Computed values

We ran DFT (PBEsol) on the (100) surface of SrMg2PtGe (I4mm) (6.6 Å film) and found that its theoretical band gap is 0.00 eV.

We ran HSEsol on La2Lu2Co2Sn5 (Cm) and found that its theoretical band gap is 0.00 eV.

When a (112̄0) slab of LiGeBiTe₃ (P3m1, no. 156) (4.3 Å thin film) is calculated with vdW-DF3-opt2, the theoretical band gap is 1.09 eV.

When a (100) slab of Sn₂HgS₃ (I4/mmm, no. 139) (5.9 Å thin film) is calculated with HSE03+SOC, the theoretical band gap is 0.00 eV.

When Sc3PtGa2Al3 (P-62m) is calculated with HSE12, the theoretical band gap is 0.00 eV.

We ran hybrid DFT (HSE06) on a (112̄0) slab of BaMgAuAg (R3m, no. 160) (7.1 Å thin film) and found that its theoretical band gap is 0.00 eV.

When BaMgAl (P4/nmm) is calculated with DFT (r2SCAN), the theoretical band gap is 0.00 eV.

When Cu₃Si (P6₃/mmc, no. 194) is calculated with HSEsol, the theoretical band gap is 0.00 eV.

We ran HSEsol on a (001) slab of Ti₂MoC₃ (Pnma, no. 62) (13.7 Å thin film) and found that its theoretical band gap is 0.00 eV.

We ran DFT (PBEsol) on Cu₂CdSiS₂Se₂ (P1, no. 1) (remark: doubtful: it relaxed to a cell whose proportions differ from the given one's by over 8%) and found that its theoretical band gap is 0.66 eV.

When BaHSeI (Cmc2₁, no. 36) is calculated with PBEsol+D3(BJ), the theoretical band gap is 3.50 eV.

When the (101) surface of Ti3Cu2Ga (P4/mmm) (10.8 Å film) is calculated with HSE12s, the theoretical band gap is 0.00 eV.

We ran hybrid DFT (HSE06) on a (110) slab of Ca₃Ag₂Zn (P4/mmm, no. 123) (5.1 Å thin film) and found that its theoretical band gap is 0.00 eV.

When a (110) slab of Hf₄ZrC₅ (I4/m, no. 87) (5.2 Å thin film) is calculated with hybrid DFT (HSE06), the theoretical band gap is 0.00 eV.

We ran DFT (PBEsol) on Bi4Te3 (C2/m) and found that its theoretical band gap is 0.00 eV.

When Ni₇RhPd₂ (C2, no. 5) is calculated with HSEsol, the theoretical band gap is 0.00 eV.

When a (001) slab of Ca₂MgO₃ (Immm, no. 71) (4.9 Å thin film) is calculated with HSEsol, the theoretical band gap is 2.55 eV.

We ran hybrid DFT (HSE06) on MgPt4NiPd3 (Fmm2) and found that its theoretical band gap is 0.00 eV.

We ran TASK on a (110) slab of BaPdS₂ (roughly 11 Å in thickness, outermost Ba sites occupied by Pb) and found that its theoretical band gap is 0.81 eV.

When a (100) slab of TaCo₄Al₃ (I4/mmm, no. 139) (8.2 Å thin film) is calculated with HSE12, the theoretical band gap is 0.00 eV.

We ran hybrid DFT (HSE06) on a (112̄0) slab of Sc₂BiS (R3̄m, no. 166) (7.6 Å thin film) and found that its theoretical band gap is 0.00 eV.

We ran BEEF-vdW on PdAuAg (C2, no. 5) and found that its theoretical band gap is 0.00 eV.

When Bi₄Te₃S₃ (Pmn2₁, no. 31) is calculated with r2SCANh, the theoretical band gap is 1.34 eV. In experiments on Bi2Te1.5S1.5 (alloy, R-3m), the band gap is 0.2 eV (ARPES at 10-80 K).

We ran DFT-LDA on a (100) slab of GaAl₂N₃ (I4̄m2, no. 119) (9.4 Å thin film) and found that its theoretical band gap is 2.29 eV. When GaAl2N3 (alloy, P63mc) is measured, the band gap is 4.87 eV (film, optical transmittance and reflectance).

When a (100) slab of Pt₄Cu₅ (I4/mmm, no. 139) (15.8 Å thin film) is calculated with DFT (r2SCAN), the theoretical band gap is 0.00 eV.

We ran hybrid DFT (HSE06) on the (010) surface of Rb4Hg2O (C2/m) (4.2 Å film) and found that its theoretical band gap is 0.00 eV.

We ran r2SCAN-L on GaAl₄As₂Sb₃ (I4̄m2, no. 119) and found that its theoretical band gap is 1.15 eV.

When a (110) film of ScPt2In (about 7 Å thick, with Cd for the outermost In) is calculated with HSE12s+SOC, the theoretical band gap is 0.00 eV.

We ran DFT-LDA on YAl2In3Te6 (C2/m) and found that its theoretical band gap is 0.00 eV.

We ran DFT (r2SCAN) on a (100) slab of SrAg₂GaSi (~9 Å thick, indexed on the ordered crystal's axes) and found that its theoretical band gap is 0.00 eV.

We ran hybrid DFT (HSE06) on a (110) slab of NbRuCu (I4mm, no. 107) (4.6 Å thin film) and found that its theoretical band gap is 0.00 eV.

When Be2Ge2PSbAs2 (P1) is calculated with B1WC, the theoretical band gap is 0.56 eV.